With LDA (VWN), we obtain for W2Pt2AlCu (space group P21/m) (biaxially strained by -3% in the (001) plane) a calculated band gap of 0.00 eV.

Calculations on MoIrCo (space group P21/m) with DFT (PBEsol) yield a calculated band gap of 0.00 eV.

With HSE06 hybrid DFT, we obtain for Pb3GeO8 (space group P2) a calculated band gap of 0.61 eV.

Calculations on Pd5Cu (space group P4/mmm) (keeping the Pd5Ag lattice) with r2SCAN meta-GGA yield a calculated band gap of 0.00 eV.

With HSEsol+SOC, we obtain for NbRu5CoAl5 (space group I-4m2) a calculated band gap of 0.00 eV.

Calculations on ordered In0.5Al0.5Te (space group Cm) with HSE06 hybrid DFT yield a calculated band gap of 1.00 eV.

Calculations on Ga3AlN2P2 (space group Pm) with DFT-LDA yield a calculated band gap of 0.15 eV.

Calculations on Ga3N2As (space group R3) (at a pressure of 4.5 GPa) with DFT (PBEsol) yield a calculated band gap of 0.00 eV.

With HSE06 hybrid DFT, we obtain for zircon-type ScVO4 (biaxially strained by -3% in the (110) plane) a calculated band gap of 4.35 eV. Experiment gives unstrained ScVO4 (I41/amd) an optical gap of 3.49 eV (77 K, lowest band of the luminescence excitation spectrum).

With r2SCAN meta-GGA, we obtain for AlB3N3P (space group Amm2) a calculated band gap of 0.00 eV.

With HSE06 hybrid DFT, we obtain for Cu2MgCl4 (space group Aem2) (at a pressure of 2 GPa) a calculated band gap of 3.01 eV.

With HSE06 hybrid DFT, we obtain for CrRu3 (space group Pm-3m) a calculated band gap of 0.00 eV.

Calculations on V2AlO6 (space group C2/m) (on the lattice of V2InO6) with optB88-vdW yield a calculated band gap of 0.00 eV.

With HSE06 hybrid DFT, we obtain for BaBPO5 (space group P3221) a calculated band gap of 7.58 eV.

Calculations on Sn3HgSTe3 (space group R3m) with HSE06 hybrid DFT yield a calculated band gap of 0.00 eV.

With HISS, we obtain for CoZn (space group Pmmn) (remark: doubtful: it relaxed to a cell whose proportions differ from the given one's by over 8%) a calculated band gap of 0.00 eV.

Calculations on NbMnRuGa (space group F-43m) (-4.5% biaxial strain in the (001) plane, other dimensions held) with r2SCAN+rVV10 yield a calculated band gap of 0.00 eV.

Calculations on Ga2Al5Sb7 (space group R3m) (-1% biaxial strain in the (0001) plane) with HSE06 hybrid DFT yield a calculated band gap of 1.42 eV.

With r2SCAN50, we obtain for ZnIn4P4Se (space group R3m) (remark: doubtful: the k-mesh, or the interpolation on it, may be too coarse) a calculated band gap of 3.63 eV.

With rev-vdW-DF2, we obtain for Mg3RuPd2InPb2 (space group Amm2) a calculated band gap of 0.00 eV.

With HSE06 hybrid DFT, we obtain for Fr3HBr2 (space group P-3m1) a calculated band gap of 3.46 eV.

With HSE06 hybrid DFT, we obtain for Li3VO4 (space group I4/mmm) a calculated band gap of 1.43 eV. In the lab, Li3VO4 (Pmn21) shows an optical gap of 3.87 eV (single crystal, UV-visible transmission edge).

With r2SCAN meta-GGA, we obtain for PbB2ZrO6 (space group R-3) a calculated band gap of 4.49 eV.

Calculations on Zr2Co3Ni (space group R-3m) (biaxially strained by +0.75% in the (10-10) plane) with HSE06 hybrid DFT yield a calculated band gap of 0.00 eV.

With HSE06 hybrid DFT, we obtain for In4B2N5As (space group P3m1) a calculated band gap of 0.00 eV.

Calculations on Pt2NiCoAl6 (space group P3m1) with vdW-DF2 yield a calculated band gap of 0.00 eV.

Calculations on ordered SrPb2O2Br0.5Cl1.5 (space group P1) (biaxially strained by -2% in the (001) plane) with r2SCANh yield a calculated band gap of 3.23 eV.

Calculations on Mg3Zn3S2Se4 (space group P3m1) with RS-DDH yield a calculated band gap of 3.05 eV.

With MS1, we obtain for In3GaAl2Sb6 (space group Cm) (ordered, space group Cm, 50% unlike pairs) a calculated band gap of 0.26 eV.

Calculations on InTlF6 (space group P3) with B1WC yield a calculated band gap of 4.09 eV.

Calculations on YbCo2Ga2 (space group I4/mmm) (biaxially strained by -2% in the (001) plane) with MN12-SX (remark: 4f levels left out) yield a calculated band gap of 0.00 eV.

Calculations on C4H4GaI3N2 (space group P-1) (at 6 GPa) with GLLB-SC yield a calculated band gap of 2.95 eV.